DFT results

Compound & Symmetry & Case & Method & Result & experiment \\
\hline
LuO$_4$Ta & P-4m2 & - & GGA-PBE & lowest optical phonon at the zone centre (negative if imaginary) -163.9 cm⁻¹; mean electronic relative permittivity 5.854; long-wavelength refractive index (mean over directions) 2.420; birefringence (extraordinary less ordinary index) -0.282 & LuO4Ta (M'-type fergusonite, P2/a, P2/c): electronic permittivity = 4.18 (ceramic, 300 K, infrared reflectivity fit) \\
HfTi3Si2Ge2 & Pm & +2% uniaxial strain along [100] & PET-OMAD-S (machine-learned potential) & volume 16 Å³ per atom & - \\
Al$_3$As$_2$InSb$_2$ & Amm2 & - & MACE-MPA-0 (machine-learned potential) & bulk modulus 54 GPa & - \\
Li$_2$O$_7$W$_2$ & P-1 & (001) in-plane biaxial strain of +1% & r²SCAN & calculated smallest direct gap 4.009 eV & unstrained Li2O7W2 (P-1): band gap = 4.03 eV (powder, UV-Vis diffuse reflectance) \\